Computed values

copper diphosphide [P21/c, monoclinic] by DFT (r2SCAN) => static relative permittivity 14.9
RbCa2ScO4 [Cmmm, orthorhombic] by hybrid DFT (HSE06) => calculated VBM–CBM gap 4.65 eV
cubic zirconium trialuminide by DFT (PBEsol) => ΔHf -0.48 eV/atom [experiment: ZrAl3 (D023 tetragonal (tI16), I4/mmm): formation enthalpy -206.4 kJ/mol, or -0.5348 eV/atom (298 K, solution calorimetry in liquid Al)]
Cs2AgYCl6 [Fm-3m] by r2SCAN+rVV10 => static relative permittivity 8.5
Ni2Bi6I3 [Imm2, orthorhombic] by r2SCAN+rVV10 => maximum plasma frequency over all directions 2.99 eV, ħω_p,max − ħω_p,min 1.30 eV
K2(IO3)(NO3) [R3, rhombohedral] by r2SCAN, of the electrons alone, at long wavelengths => optical index n 1.557, optical anisotropy Δn 0.174
Y2H3O [P-4m2, tetragonal] by DFT (r2SCAN) => net spin moment 0.05 μB/atom
CaSn2F6 [P1, triclinic] by r2SCAN+rVV10 => theoretical density 4.80 g/cc, energy relative to competing phases -1 meV atom⁻¹, energy of cohesion 4.67 eV/atom
titanium nitride by anisotropic Eliashberg theory in r2SCAN => anisotropic Migdal–Eliashberg critical temperature Tc calculated with r²SCAN 12.1 K [experiment: superconducting temperature 5.49 K]
NaCaTi2VSiO10 [P1, triclinic] by r2SCANh => net spin moment 0.00 μB/atom
rock-salt thallium bromide [Fm-3m, cubic] by r2SCAN+rVV10 => electron DOS mass 0.80 m₀, electron effective mass in the lightest direction 0.33 m₀, largest principal value of the conduction-band effective mass tensor 0.33 m₀, interband spacing to the next-higher band at the electron band edge 2.16 eV, hole DOS mass 1.02 m₀, smallest principal effective mass of holes 0.42 m₀ [experiment: TlBr (CsCl structure, Pm-3m): electron mass 0.525 m_e (polaron mass, R point); TlBr (cubic, Pm-3m): hole mass 0.7 m_e (polaron)]
IrReAs2Te2 [P21] by r2SCAN+rVV10 => cell volume per atom 20.2 Å3/atom
YP12I3 [P-1], start: r²SCAN by GW (G₀W₀@r2SCAN) => calculated VBM–CBM gap 1.01 eV
IrPtBe3 [I4mm] by r2SCAN+rVV10 => theoretical density 13.19 g/cc, energy relative to competing phases 1 meV atom⁻¹, energy of cohesion 5.74 eV/atom, total DOS at the Fermi energy 0.13 per eV per atom
Bi2O2(TeO3) [Aem2, orthorhombic] by DD-r2SCANH with spin-orbit coupling => Eg^dir − Eg (DD-r2SCANH) 0.00 eV
Tl2TeO4 [C2/c, monoclinic] by DFT (r2SCAN) => net spin moment 0.00 μB/atom
CsCl-type cesium hydride by DFT (r2SCAN) => me* 0.55 m₀
Cu3TaTe2Se2 [Cmm2, orthorhombic] by DFT (r2SCAN) => me* 1.03 m₀
Hg2P2Se6 [P-1, triclinic] by DFT (r2SCAN) => mh* along the heaviest direction 3.43 m₀, VB1–VB2 splitting at the VBM 0.20 eV, minimum energy separation to the next conduction band for states near the CBM 0.35 eV, smallest separation ΔE_min to the next band for near-edge hole states 0.13 eV, effective mass of holes in the lightest intralayer direction at the r2SCAN level 0.31 m₀, r2SCAN in-plane hole effective mass anisotropy ratio (max/min) 7.2
ZnBe4S5 [Imm2, orthorhombic], temperature: 900, bands: hse06, carriers: holes, doping: 19 by r2SCAN's bands fitted to HSE06's (with spin-orbit coupling) => HSE06+SOC band gap of the bands used 3.83 eV
ZnBeTe2 [R3m] by r2SCAN+rVV10 => ΔHf -0.47 eV/atom
Na4Mg3Te [P321, trigonal] by DFT (r2SCAN) => cell volume per atom 34.3 Å3/atom
Co3SiP5 [Pmn21] by DFT (r2SCAN) => ΔHf -0.43 eV/atom
Li2AgSb [F-43m, cubic] by hybrid DFT (HSE06) => calculated minimum vertical gap between the valence and conduction bands 0.84 eV